formula & symmetry & system & observed & theory & remark & result \\
\hline
Al$_2$V$_2$O$_7$ & No. 15 & - & - & r2SCAN+U & without scattering by spins & κ$_L$ along a at 300 K (BTE, r2SCAN+U) 4.86 W m-1 K-1; lattice contribution to the thermal conductivity along b at 300 K (Peierls–Boltzmann equation, r2SCAN with a Hubbard U correction) 5.02 W m-1 K-1; lattice thermal conductivity along the c axis at 300 K (BTE, r2SCAN+U) 4.58 W m-1 K-1; largest eigenvalue of κ$_{lat}$ (r2SCAN+U, phonon BTE, T = 300 K) 5.02 W m-1 K-1; average lattice thermal conductivity of the isotopically pure crystal at 300 K (BTE, r2SCAN+U) 4.77 W m-1 K-1 \\
FeAs$_4$ & No. 20 & - & - & r²SCAN & - & theoretical density 6.74 g/cm3; decomposition energy (negative if stable) 30 meV per atom; cohesive energy E$_c$ 3.28 eV/atom \\
AgCd$_2$AlSe$_4$ & No. 121 & temperature: 300, carriers: holes, doping: 19 & - & r²SCAN & - & ratio of the maximum p-type power factor along the best axis to the worst-axis power factor at the same carrier concentration (AMSET, 300 K) 2.1; p-type zT_max at 300 K for an assumed κ$_{lat}$ 0.24; deformation potential E$_{def}$ of the valence band 1.4 eV; high-frequency dielectric constant used as input to AMSET 6.3; static dielectric constant ε$_s$ (AMSET input) 9.5 \\
Ba$_3$Lu$_2$O$_6$ & No. 139 & - & - & r²SCAN & - & clamped-ion permittivity ε$_∞$ computed with the r2SCAN functional 3.92 \\
Y$_3$Se$_2$S$_2$ & No. 12 & - & - & GGA-PBEsol & - & phonon contribution to the resistivity at T = 300 K along the best-conducting axis 25.30 μΩ·cm; ratio of the resistivity along the least conductive direction to that along the most conductive 1.86; ρ$_{ph}$(77 K) from Ziman's resistivity formula 5.15 μΩ·cm; phonon-limited temperature coefficient of resistivity α (300 K) 0.367 % per K; Drude relaxation time at 300 K 13.1 fs; DFT-PBEsol intraband plasma frequency 3.31 eV \\
LaCrO4Cl & P21/c, no. 14 & - & - & r2SCAN+U & - & modulus of rigidity (G) 19 GPa; Young's modulus 50 GPa \\
SrRuO3 & Pnma & - & shear modulus 60.1 GPa (sound velocities), Young's modulus 161 GPa (sound velocities) & r²SCAN & - & modulus of rigidity (G) 78 GPa; Young's modulus 205 GPa \\
lanthanum borate (LaBO$_3$) & No. 62 & - & - & Boltzmann equation in the hybrid HSE06 & - & proportion of lattice thermal conductivity due to interband phonon tunnelling at 300 K (Boltzmann transport, HSE06) 10.34 %; highest-to-lowest directional ratio of lattice thermal conductivity κ$_l$ at 300 K obtained by solving the BTE with HSE06 1.05; lattice thermal conductivity along the least conductive direction at 300 K (BTE, HSE06) 3.17 W m-1 K-1; average phonon linewidth-to-frequency ratio at 300 K from the Boltzmann transport equation with HSE06 2.90 %; orientation-averaged phonon thermal conductivity at 300 K calculated with the HSE06 hybrid functional 3.3 W m-1 K-1 \\
Y5Au2 & C2/c & (201) surface & - & r²SCAN & - & workfunction 3.22 eV \\
MgSi23 & Pm-3n & temperature: 1200 & - & PET-MAD & - & difference between the highest and lowest coefficients of linear thermal expansion along the lattice axes over 300–1200 K, from molecular dynamics with a universal machine-learning interatomic potential 0.0 ×10⁻⁶ K⁻¹ \\
Fe2AsP & Pmc21 & - & - & r²SCAN & - & highest magnetic moment on any atom 1.63 Bohr magnetons; magnetisation μ$_{0M}$ 0.00 T; unsigned degree of spin polarisation at E$_F$ 0.00 %; energy of the lowest non-ferromagnetic order relative to the ferromagnetic state -129 meV per magnetic atom \\
MnVO$_4$ & No. 63 & (0 1 1) surface plane & - & r²SCAN & - & E$_{vac}$ − E$_{VBM}$ 6.89 eV \\
indium monoselenide (InSe) & No. 139 & - & InSe (phase not stated): formation enthalpy -28 kcal/mol (298 K) & r2SCANh & - & formation energy from the elements -0.63 eV/atom \\
SrAl$_2$As$_2$O$_7$ & No. 167 & - & - & r²SCAN & - & theoretical density 3.64 g/cm3; decomposition energy (negative if stable) -3 meV per atom; cohesive energy E$_c$ 5.41 eV/atom \\
CdZn4Te5 & P3m1 & - & - & derived from AMSET without the carriers' screening of phonons (r2SCAN's bands fitted to HSE06's, with spin-orbit coupling), and from the phonons' Boltzmann equation (r2SCAN) & - & peak n-type ZT at 600 K with the lattice thermal conductivity scaled from 300 K 0.077 \\
Rb$_2$NaMoCl$_6$ & No. 225 & - & - & HSE06 & - & volume per atom 27.9 Å^3/atom \\
CuZnGaTe$_3$ & No. 8 & - & - & r²SCAN & - & modulus of rigidity (G) 27 GPa; Young's modulus 69 GPa \\
ordered GaTe$_{0.25}$Se$_{0.75}$ & No. 186 & - & - & r2SCAN+D4 & - & lowest zone-centre optical mode frequency 11 1/cm; wavenumber of the highest vibrational mode at the Brillouin zone center with TO–LO splitting 303 1/cm; highest principal value of the static permittivity tensor ε(0) 10.87 \\
cesium pentafluorotellurate(IV) (CsTeF$_5$) & No. 62 & - & - & perturbation theory for the dielectric response (r2SCAN) & - & ε$_∞$ (polaron model input) 2.29 \\
Hf$_2$Ge & No. 140 & (0 0 1) surface plane & - & r²SCAN & - & γ$_{surf}$ 2.20 J m-2 \\
Li$_6$Fe$_2$O$_7$ & No. 2 & - & - & r2SCAN+U & - & highest magnetic moment on any atom 3.17 Bohr magnetons; magnetisation μ$_{0M}$ 0.00 T; energy of the lowest non-ferromagnetic order relative to the ferromagnetic state -139 meV per magnetic atom \\
NbPt$_5$ & No. 65 & - & - & anisotropic Eliashberg theory in r2SCAN & - & anisotropic Eliashberg T$_c$ (r2SCAN) 0.0 K \\
In6S7 & P21/m & temperature: 300 & - & Boltzmann equation in the hybrid HSE06 & - & average phonon linewidth-to-frequency ratio at 300 K from the Boltzmann transport equation with HSE06 16.14 % \\
HgBeSe$_2$ & No. 122 & (1 0 2) surface plane & - & r²SCAN & - & γ$_{surf}$ 0.32 J m-2 \\